Calculated properties

At the r²SCAN+D3(BJ) level, AsF3 (Pna21) (at 4.5 GPa) shows a computed direct band gap of 5.679 eV.
At the HSE06 level, ordered Ga0.5Al0.5N (R3m) shows a computed direct band gap of 3.878 eV.
At the HSE06 level, zinc-blende AlP (F-43m) shows a computed direct band gap of 4.157 eV. Measurements on AlP (F-43m) find a smallest direct gap of 3.62 eV (experimental value from Madelung's handbook).
At the vdW-DF2 level, CdWS4 (I4_1/a) (remark: doubtful: it relaxed to a cell whose proportions differ from the given one's by over 8%) shows a computed direct band gap of 0.626 eV.
At the DSH level, wurtzite CdS (P63mc) (+1.5% shear strain between [0001] and [1-100]) shows a computed direct band gap of 2.566 eV. As measured, unstrained CdS (P63mc) has a band gap of 2.5 eV (298 K).
According to HSE06, ZnAl2Se4 (P-42m) (remark: doubtful: the differences between the cells may be largely numerical noise or rounding) has a computed direct band gap of 3.072 eV. Experiment gives ZnAl2Se4 (I-4) a band gap of 3.52 eV (13 K, optical energy gap).
According to r²SCANh, NaO2Cl (Cmcm) has a computed direct band gap of 4.359 eV.
At the DD-PBE0 level, ZrPt2S2Se4 (C2/m) shows a computed direct band gap of 1.231 eV.
According to r²SCAN+D3(BJ), alpha-ZnP2 (P4_32_12) (-1.5% [001] uniaxial strain) has a computed direct band gap of 1.610 eV. As measured, unstrained ZnP2 (P41212) has a smallest direct gap of 2.46 eV (optical spectra).
At the TPSSh level, InAl2NAs2 (I-4m2) (+2% biaxial strain parallel to (001)) shows a computed direct band gap of 0.479 eV.
According to HSE06, ordered Rb0.5K0.5ZnAs (P-3m1) (same cell size and shape as RbKZn2P2) has a computed direct band gap of 1.216 eV.
According to LDA+U, Mg2ZnCdSe4 (Cm) has a computed direct band gap of 1.435 eV.
At the SCAN0 level, YCdInO4 (R3m) (same cell size and shape as ScCdInO4) shows a computed direct band gap of 3.815 eV.
At the HSE06 level, rhombohedral BiAlO3 (R3c) shows a computed direct band gap of 4.159 eV.
According to HSE06, ordered Cd0.2Hg0.2Zn0.6Se (R3m) (same cell size and shape as CdHgZn3S5) has a computed direct band gap of 1.596 eV.
According to GLLB-SC, ordered InAl0.5Ga0.5BN3 (P1) (P = 3 GPa) has a computed direct band gap of 3.357 eV.
According to HSE06, ordered In0.5Al0.5ScSb2 (R3m) (same cell size and shape as InGa2AlSb4) has a computed direct band gap of 1.603 eV.
According to GW (G0W0 from r²SCAN), ordered Ba0.5Sr0.5SbO2Cl (Amm2) has a computed direct band gap of 4.711 eV.
At the DD-RSH-CAM level, ordered Cs0.5Rb0.5Br (R-3m) shows a computed direct band gap of 7.617 eV.
According to PBEsol+D3, InAl2As2P (Pm) has a computed direct band gap of 1.403 eV.
According to rVV10, ordered CdS0.2Te0.8 (R3m) (-1.6% [1-100] uniaxial strain) (remark: doubtful: the gap is so narrow that the bands may be crossed or inverted) has a computed direct band gap of 0.042 eV.
At the rev-vdW-DF2 level, cubic Cu3N shows a computed direct band gap of 0.813 eV. Experimentally, Cu3N (Pm-3m) has a smallest direct gap of 1.9 eV (direct Tauc gap, N-rich film sputtered in N2+Ar at 5.0 Pa, surface oxidised, transmission).
At the r²SCAN level, CaCdHgF6 (Imm2) (on the lattice of SrCaHgF6) shows a computed direct band gap of 3.058 eV.
According to GW (G0W0 from r²SCAN), AlB2N3 (P3m1) (+1% biaxial strain parallel to (11-20)) has a computed direct band gap of 6.020 eV.